Ag2In2SSeTe2 (C2, No. 5) / r²SCAN / atomic volume 29.9 A^3/atom
Cs6Ag3AuI2 (C2) / WC (remark: doubtful) / reciprocal of the direction-averaged inverse hole effective mass 1.060 m_0
CuInSn (F-43m, No. 216), (110)-oriented surface, thickness t = 4.5 Å / GAM (remark: doubtful: it includes the strain energy of another functional's geometry) / surface energy 0.40 J/m^2
Cu3FeO6 (Cmmm, No. 65), N_O (4-fold site), 1-in-18 replacement / BEEF-vdW (remark: not the ground state) / D(E) averaged from about 0.4 eV below to about 0.4 eV above EF 0.553 states/eV per atom / spin polarization near the Fermi level 5.88 % / net spin magnetization integrated over the cell 6.731 Bohr magnetons / maximum site-projected spin moment 3.075 Bohr magnetons
BaGeMg (Pnma, No. 62) / HSE / calculated band-gap energy 0.43 eV
rhombohedral BaBiO3, (11-20)-oriented surface, thickness t = 9.3 Å / HSE / surface energy 0.52 J/m^2
monoclinic HfO2 (P21/c) / HSE12 / calculated Eg (direct) 6.207 eV [lab value: smallest direct gap = 5.61 eV (monoclinic, powder, 300 K, diffuse reflectance)]
Sn2Te3 (R-3m, No. 166), Se_Te (3-fold site), 1-in-21 replacement / HSE / D(E) averaged from about 0.4 eV below to about 0.4 eV above EF 0.389 states/eV per atom
Pb4SSe4Sn (C2/m, No. 12) / vdW-DF3-opt1 (remark: doubtful: it includes the strain energy of another functional's geometry) / formation enthalpy -0.56 eV/atom
Cl2HTl (P2_1/m, No. 11), free-standing 2D crystal, 1 monolayer / SCAN+rVV10 / calculated Eg (direct) 3.753 eV
C3N5Nb8 (Amm2, No. 38), Cl_C (site 2 of 3), 1-in-6 replacement / r2SCAN+D3(BJ)-ATM / D(E) averaged from about 0.4 eV below to about 0.4 eV above EF 0.328 states/eV per atom
GeMn2Rh3 (P-3m1, No. 164) / WC / D(E) averaged from about 0.2 eV below to about 0.2 eV above EF 0.283 states/eV per atom / spin polarization near the Fermi level 69.25 % / maximum site-projected spin moment 3.740 Bohr magnetons
Ga5Mg2 (I4/mmm, No. 139), In_Mg, 1-in-12 replacement / PET-OMat-S (machine-learned potential) / energy of substitution 0.80 eV
NiO (R-3m) / GGA-PBEsol / maximum site-projected spin moment 1.307 Bohr magnetons [lab value: ordered moment = 2 μB (rhombohedral, for Ni, neutron diffraction)]
Co4CuFePd3Pt3 (Pm, No. 6) / GGA-PBEsol / D(E) averaged from about 0.4 eV below to about 0.4 eV above EF 1.066 states/eV per atom / spin polarization near the Fermi level -59.04 % / maximum site-projected spin moment 2.958 Bohr magnetons / ΔH_mix relative to FeCo4Pt6Cu (Pmm2) and FeCo4Pd6Cu (Pmm2) -9.309 meV atom⁻¹
Ba2CaGe2Mg (Pmc2_1, No. 26) / PET-OMAD-S (machine-learned potential) / bulk modulus K 32 GPa
InPtRhSc (I-4m2, No. 119), (100)-oriented surface, thickness t = 10.7 Å / r2SCAN+D3(BJ)-ATM / E_vac − EF 3.98 eV
RuSc2Zn4 (P4/nmm, No. 129) / GGA-PBEsol / lowest optical-branch frequency at the BZ center (negative for an imaginary mode) 84.34 1/cm
Hf5NiRu4 (P4/mmm, No. 123) / GGA-PBEsol / atomic volume 16.3 A^3/atom
4H-Ge (P6_3/mmc, No. 194) / ωB97X / calculated widest DOS gap near the Fermi level EF 4.749 eV / calculated E_gap (HOMO-LUMO) 4.749 eV
PtSSn (Pca2_1, No. 29) / r²SCAN / calculated widest DOS gap near the Fermi level EF 0.745 eV / calculated E_gap (HOMO-LUMO) 0.745 eV
AsGeSbSr2 (P-1, No. 2) / GGA-PBEsol (remark: doubtful: it relaxed to a cell whose proportions differ from the given one's by over 8%) / lowest optical-branch frequency at the BZ center (negative for an imaginary mode) 28.92 1/cm
Au2Ni3PdZn2 (Fmmm, No. 69) / r²SCAN / atomic volume 13.5 A^3/atom
Br6CsMn2Rb (P-6m2, No. 187) / r2SCAN+SOC (remark: not the ground state) / magnetic moment 1.00 μB per atom
Sc2SeS (R3m), neutral C interstitial, 52-atom cell / GGA-PBEsol (remark: doubtful: the average over energy may be far from the value at the Fermi level itself, and can even change the other way) / D(E) averaged from about 0.4 eV below to about 0.4 eV above EF 0.319 states/eV per atom
beta-P2Zn (P2_1/c, No. 14), Bi_Zn (site 1 of 2), 1-in-16 replacement / HSE / energy of substitution 3.94 eV
ilmenite NiO3Ti, Cu_Ni, doped with 12.5% copper / DD-r2SCANH (remark: not the ground state) / maximum site-projected spin moment 1.707 Bohr magnetons
Ru3PtAl4 (Pmmm), Cd substituting for Al (next to 6 Al and 8 Ru), 1 in 16 / HSE / D(E) averaged from about 0.4 eV below to about 0.4 eV above EF 0.319 states/eV per atom
BiGa2Ge (I-42d, No. 122), Ar_i^{0}, vs. pure elements, 32 atoms/cell / PET-OMAD-S (machine-learned potential) / defect formation enthalpy ΔHf 0.91 eV
Al3InN4 (R3m, No. 160), (11-20)-oriented surface, thickness t = 4.8 Å / HSEsol+SOC / calculated Eg (direct) 2.029 eV
FeSiTi (Pnma, No. 62), (010)-oriented surface, thickness t = 5.8 Å / r²SCAN / E_vac − EF 4.64 eV
AsCsK2O4 (I-42m, No. 121), (100)-oriented surface, thickness t = 12.7 Å / SevenNet-l3i5 (machine-learned potential) / surface energy 0.28 J/m^2